First-principles data

MgF2 (space group P-3m1); PBE+D3(BJ); lowest optical phonon frequency at Γ (imaginary shown as negative) 316.1 cm^-1; mean high-frequency relative permittivity 1.925; vs expt.: MgF2 (rutile, P42/mnm): electronic permittivity = 1.9
RuSi2 (space group Fm-3m, #225); PBEsol; volume 15.0 Å3/atom
ordered Sc0.5In0.5N (space group R-3m, #166); r2SCAN; calculated VBM–CBM gap 2.31 eV
CV2 (space group P-3m1, #164), +2.25% biaxial strain in the (0001) plane, other dimensions held; r2SCAN; DOS within ~0.2 eV of EF 0.455 states/eV per atom; average Fermi velocity 2.275 10⁵ m/s; strain energy per atom 19.84 meV per atom; mean biaxial stress (tension positive) 12.38 GPa
SnCdTe2 (space group P-6m2, #187); PBE+D3(BJ); E_form -0.06 eV/atom
Ga3AlSb3As (space group R3m); MACE-MPA-0 (machine-learned potential); C44 22.81 GPa; polycrystalline Poisson's ratio ν (Hill average) 0.283; HV (empirical estimate) 3.897 GPa; polycrystalline P-wave velocity 4.145 km s⁻¹; isotropic aggregate VS 2.281 km s⁻¹; elastic Debye temperature θD 248.4 K
Pb3GeSSe2Te, 2D slab, +0.75% uniaxial strain along a shortest lattice vector; PBE (remark: doubtful); conduction band minimum below the vacuum level 3.54 eV
CaCu5-type LaNi5 (space group P6/mmm); PBE; DOS within ~0.2 eV of EF 0.904 states/eV per atom; spin polarization near the Fermi level -37.34 %; maximum site-projected spin moment 0.334 μ_B
TaWC2 (space group R-3m, #166); LDA; volume 10.5 Å3/atom
TiO2 (space group Fd-3m); LDA; calculated VBM–CBM gap 3.27 eV; vs expt.: TiO2 (phase not stated): band gap = 3.03 eV (0 K, direct)
K5NBr2 (space group P4/mmm, #123); PBEsol (remark: doubtful); DOS within ~0.2 eV of EF 0.191 states/eV per atom
VRu2TaO8 (space group Cmm2, #35), on the lattice of VNb2TaO8; r2SCAN; maximum site-projected spin moment 1.136 μ_B
Sn3N4 (space group I-43d); PBE (remark: doubtful: it includes the strain energy of another functional's geometry); E_form 0.46 eV/atom
C (space group Fd-3m), +1.5% biaxial strain in the (001) plane; CHGNet 0.3.0+D3(BJ) (machine-learned potential); lowest optical phonon frequency at Γ (imaginary shown as negative) 1001 cm^-1
Au (space group Fm-3m, #225); EAM (force field); volume 17.0 Å3/atom; vs expt.: volume = 16.88 Å³/atom (293 K, diffraction)
ordered InGa0.5Al0.5O3 (space group Cm, #8); revTPSS (remark: doubtful: it includes the strain energy of another functional's geometry); E_form -1.91 eV/atom
RuBiFe2O6 (space group R3, #146); rSCAN (remark: doubtful: it includes the strain energy of another functional's geometry); E_form -1.33 eV/atom
tetragonal PbTiO3 (space group P4mm), +1.5% uniaxial strain along [110]; PBE; unit-cell edge length a 3.873 Å; c lattice constant 4.677 Å; volumetric mass density 7.174 g/cc; ⟨dNN⟩ 1.996 Å; minimum first-shell distance around Ti 1.745 Å; maximum first-shell Ti–neighbour separation r_max 1.745 Å; vs expt.: unstrained PbTiO3 (P4mm): density = 7.9 g/cm³ (single crystal); unstrained PbTiO3 (tetragonal perovskite, P4mm): a = 3.903, c = 4.152 Å
PdNi9Al2 (space group P4/mmm), -1% biaxial strain in the (001) plane; PBE; DOS within ~0.4 eV of EF 1.124 states/eV per atom; spin polarization near the Fermi level -32.09 %; maximum site-projected spin moment 0.476 μ_B; strain energy per atom 1.645 meV per atom; mean biaxial stress (tension positive) -2.194 GPa
HfMo3N4 (space group P-3m1, #164); LDA; DOS within ~0.2 eV of EF 0.374 states/eV per atom
Ga3AsSb2 (space group Imm2, #44); PBE; maximum first-shell Ga–neighbour separation r_max 2.691 Å
Ba3Pb2SnO9 (space group Cmmm, #65), at 10 GPa; MS2 (remark: doubtful); DOS within ~0.4 eV of EF 0.026 states/eV per atom
InB7N8 (space group Amm2, #38); rev-vdW-DF2; volume 10.0 Å3/atom
LaBiAl2O6 (space group P4/mmm, #123); SevenNet-l3i5 (machine-learned potential); C44 137.9 GPa; polycrystalline Poisson's ratio ν (Hill average) 0.272; polycrystalline P-wave velocity 6.853 km s⁻¹; isotropic aggregate VS 3.836 km s⁻¹; elastic Debye temperature θD 571.3 K